Crystal	Space group	Case	Theory	Remark	Result	observed
HfTiPtSe6	P3m1	neutral Ti vacancy (VTi), 36 atoms per supercell, pure elements as reference	optB88-vdW	doubtful: it includes the strain energy of another functional's geometry	formation energy E_f 5.09 eV	-
MnFeAl2Sn2	P-4m2	(001) facet, 6.0 Å thick	DFT-PBE	doubtful: it includes the strain energy of another functional's geometry	E_surf 0.84 J m-2	-
Mn2AlB2 MAB phase	-	C at the B position (CB), 1 of 10 replaced	DFT-PBE	-	length of lattice vector a 2.865 Å; unit cell dimension b 11.17 Å; c lattice constant 2.837 Å; mean distance between the dopant and its 2 nearest neighbours 1.682 Å; relative change in volume per atom 0.196 %	-
Fe3Pt2Ni3	P-4m2	-	MACE-MPA-0 (machine-learned potential)	-	compression modulus 205 GPa	-
Sb2AsPF	C2/m	-	PET-MAD-S 1.6 (machine-learned potential)	-	formation energy from the elements -0.52 eV/atom	-
Ag5CuSn2	Pm	-	DFT-r2SCAN	-	N(E) within ~0.4 eV of EF 0.255 states/eV per atom	-
Sc4Sb4Se8TeS3	-	free-standing 2D crystal	DFT-PBEsol	doubtful: the cell and its end members may not have kept one structure	E_mix (reference: ScSbSe2Te and ScSbSe2S sheets of the same type) -1.296 meV per atom	-
In3PAs2	P3m1	(11-20) surface, 6.5 Å film	DFT-PBE	-	E_surf 0.51 J m-2	-
beta-Ga2Se3	Cc	(010) surface, 5.8 Å film	DFT-PBEsol	-	ionization potential 5.53 eV	-
TiNbSi2	Immm	(010) facet, 4.5 Å thick	rev-vdW-DF2	doubtful: it includes the strain energy of another functional's geometry	E_surf 1.42 J m-2	-
NaAgCl2	P3m1	Cd at the Na position (CdNa) (site 2 of 3), 11.1% Cd-doped	DFT-HSE06	doubtful	net μ_spin per cell 0.999 μB	-
Sc2AlInN4	Pmm2	-	DFT-PBEsol	-	theoretical band-gap energy 1.17 eV	-
CsH2PO4	P2_1/m	-	DFT-PBE	-	length of lattice vector a 4.975 Å; unit cell dimension b 6.463 Å; c lattice constant 8.015 Å	a = 7.912, b = 6.383, c = 4.882 Å (295 K, on the paper's own axes)
InBF4	Pnma	neutral F vacancy (VF) (site 2 of 3), 24 atoms per supercell, pure elements as reference	revPBE	doubtful: it includes the strain energy of another functional's geometry	formation energy E_f 5.69 eV	-
NaCl-type YBi	-	-	MACE-MPA-0 (machine-learned potential)	-	compression modulus 52 GPa	-
Fe2CoNi3O8	R-3m	-	PET-OMat-S (machine-learned potential)	-	GH 68.08 GPa; isotropic Young's modulus in the Voigt–Reuss–Hill (VRH) scheme 179.6 GPa; ω_max(Γ) of the simulation cell 639.2 cm^-1; νH 0.319; polycrystalline longitudinal sound velocity 6.840 km s⁻¹; polycrystalline shear wave velocity 3.525 km s⁻¹	-